{"compound": "Al3In3PAs5", "space_group": "Cm", "system": "-4.5% uniaxial strain along [001]", "method": "HSE06@PBE", "calculated band gap [eV]": 1.31}
{"compound": "InGaS2", "space_group": "P63mc", "method": "GW (G₀W₀@PBE)", "calculated band gap [eV]": 1.92}
{"compound": "ReSSe", "space_group": "Imm2", "expt.": "ReSSe (alloy, P-1): optical gap 1.39 eV (exciton peak in optical absorption)", "method": "PBE", "calculated band gap [eV]": 0.00}
{"compound": "AlInO3", "space_group": "C2/m", "system": "at 4 GPa", "method": "HSE06@PBE", "calculated band gap [eV]": 4.21}
{"compound": "palladium silicide", "space_group": "Pnnm", "system": "at 15 GPa", "expt.": "Pd2Si (P-62m) at ambient pressure: band gap 0 eV (a metal, no gap)", "method": "PBEsol", "calculated band gap [eV]": 0.00}
{"compound": "Mg3S2Te", "space_group": "P3m1", "method": "HSE06", "calculated band gap [eV]": 2.11}
{"compound": "Ti2ZrBa3O9", "space_group": "Pmm2", "method": "r2SCAN+rVV10", "calculated band gap [eV]": 2.54}
{"compound": "GaIn3O6", "space_group": "R3", "method": "LDA", "calculated band gap [eV]": 1.04}